DFT results

With AM05, we obtain for TaSiC2 [P63mc] a DOS near EF (about ±0.2 eV) of 0.342 states/eV per atom. Calculations on intermetallic CaYAl8 [Cmmm, no. 65] (uniaxial strain ε = -1.2% along [010]) with LDA yield a DOS near EF (about ±0.2 eV) of 0.517 states/eV per atom, a ΔE vs. the undeformed cell of 0.926 meV atom⁻¹ and a σ (uniaxial, tension positive) of -0.964 GPa. With PBE, we obtain for C16 Zr2Ni [I4/mcm] (-1.6% biaxial strain in the (001) plane) a DOS near EF (about ±0.2 eV) of 1.036 states/eV per atom, a ΔE vs. the undeformed cell of 5.622 meV atom⁻¹ and a mean in-plane stress σ∥ (positive = tensile) of -3.005 GPa. Calculations on intermetallic Ir2Co3 [Immm, no. 71] (ε_biax = -0.75% in the (001) plane) with PBE yield a DOS near EF (about ±0.2 eV) of 1.293 states/eV per atom, a spin polarization P close to the Fermi level of -26.90 %, a largest on-site spin moment of 1.643 μB, a ΔE vs. the undeformed cell of 2.178 meV atom⁻¹ and a mean in-plane stress σ∥ (positive = tensile) of -3.572 GPa. With RPBE, we obtain for rocksalt NbN a DOS near EF (about ±0.2 eV) of 0.476 states/eV per atom and a Fermi velocity averaged over the Fermi surface of 8.558 10⁵ m/s. Calculations on RuNi3Ge4 [Pm] with LDA yield a DOS near EF (about ±0.2 eV) of 0.291 states/eV per atom. With r2SCAN, we obtain for tantalum tungsten nitride (Ta2WN3) [P-62m, no. 189] a DOS near EF (about ±0.2 eV) of 0.444 states/eV per atom. With PW91, we obtain for TaMoS2Se2 [P3m1, no. 156] ((0001) in-plane biaxial strain of -4.5%, no out-of-plane cell relaxation) a DOS near EF (about ±0.2 eV) of 0.491 states/eV per atom. With LDA, we obtain for intermetallic PtGa2 [P4/mmm, no. 123] a DOS near EF (about ±0.2 eV) of 0.431 states/eV per atom and a Fermi velocity averaged over the Fermi surface of 6.563 10⁵ m/s. With PBEsol, we obtain for ordered MnP0.5As0.5 [Pmn21, no. 31] (ε_biax = +3% in the (001) plane) (remark: doubtful: the average over energy may be far from the value at the Fermi level itself, and can even change the other way) a DOS near EF (about ±0.2 eV) of 0.567 states/eV per atom. With PBE, we obtain for bcc Fe [Im-3m, no. 229] a DOS near EF (about ±0.2 eV) of 0.936 states/eV per atom, a Fermi velocity averaged over the Fermi surface of 4.138 10⁵ m/s, a spin polarization P close to the Fermi level of 46.72 % and a largest on-site spin moment of 2.176 μB. When it is measured, the ordered moment is 2.18 μB (for Fe, spin moment, 3d plus 4s, neutron diffraction). Calculations on L10 FeNi [P4/mmm, no. 123] (P = 1.5 GPa) with WC yield a DOS near EF (about ±0.2 eV) of 0.624 states/eV per atom, a Fermi velocity averaged over the Fermi surface of 4.646 10⁵ m/s, a spin polarization P close to the Fermi level of -47.94 % and a largest on-site spin moment of 2.679 μB. When Fe0.5Ni0.5 (alloy, Fm-3m) at ambient pressure is measured, the ordered moment is 2.54 μB (single crystal, for Fe, 300 K, disordered, neutron scattering). Calculations on WReS2Te2 [P-6m2, no. 187] with r2SCAN+rVV10 yield a DOS near EF (about ±0.2 eV) of 0.376 states/eV per atom. Calculations on B1 YBi with r2SCAN+SOC yield a DOS near EF (about ±0.2 eV) of 0.139 states/eV per atom, a GH of 35.92 GPa, a Hill-averaged Young's modulus of 89.52 GPa, a C11 of 138.1 GPa, a C12 of 19.14 GPa and a C44 of 25.31 GPa. Calculations on zirconium telluride (ZrTe2) [P-3m1, no. 164] ((0001) in-plane biaxial strain of +1.5%, no out-of-plane cell relaxation) with PBE+D3(BJ) yield a DOS near EF (about ±0.2 eV) of 0.320 states/eV per atom, a Fermi velocity averaged over the Fermi surface of 4.927 10⁵ m/s, a ΔE vs. the undeformed cell of 3.552 meV atom⁻¹ and a mean in-plane stress σ∥ (positive = tensile) of 1.299 GPa. Calculations on PdAg2Sn [Fm-3m] with rVV10 yield a DOS near EF (about ±0.2 eV) of 0.361 states/eV per atom and a Fermi velocity averaged over the Fermi surface of 8.826 10⁵ m/s. With PBE, we obtain for ordered Hf0.5Zr0.5N [Pmmn, no. 59] (ε_biax = -2% in the (001) plane) a DOS near EF (about ±0.2 eV) of 0.245 states/eV per atom, a ΔE vs. the undeformed cell of 17.91 meV atom⁻¹ and a mean in-plane stress σ∥ (positive = tensile) of -12.27 GPa. Calculations on YSc2B2N5 [Immm, no. 71] with rev-vdW-DF2 yield a DOS near EF (about ±0.2 eV) of 0.170 states/eV per atom. With r2SCAN+rVV10, we obtain for V [Im-3m] (at 10 GPa) a DOS near EF (about ±0.2 eV) of 1.562 states/eV per atom, a Fermi velocity averaged over the Fermi surface of 4.394 10⁵ m/s, a directionally averaged bare plasma frequency of 8.680 eV and an orientationally averaged ρλ figure of merit of 3.360 10⁻¹⁶ Ω m². Experimentally, V (Im-3m) at ambient pressure has a plasma energy of 5.16 eV (Drude fit by eye to infrared optical constants). Calculations on HfTiSe2Te2 [P3m1, no. 156] (ε_biax = -1% in the (0001) plane) with LDA yield a DOS near EF (about ±0.2 eV) of 0.314 states/eV per atom. With PBE+D3(BJ), we obtain for SbB3N4 [Pmm2, no. 25] a DOS near EF (about ±0.2 eV) of 0.218 states/eV per atom. With rVV10, we obtain for SiC [P3m1, no. 156] a DOS near EF (about ±0.2 eV) of 0.166 states/eV per atom. Calculations on tungsten niobium carbide (WNbC2) [R-3m, no. 166] with PBE yield a DOS near EF (about ±0.2 eV) of 0.424 states/eV per atom and a Fermi velocity averaged over the Fermi surface of 6.905 10⁵ m/s. Calculations on rocksalt ZnS with LDA yield a DOS near EF (about ±0.2 eV) of 0.276 states/eV per atom and a Fermi velocity averaged over the Fermi surface of 3.751 10⁵ m/s.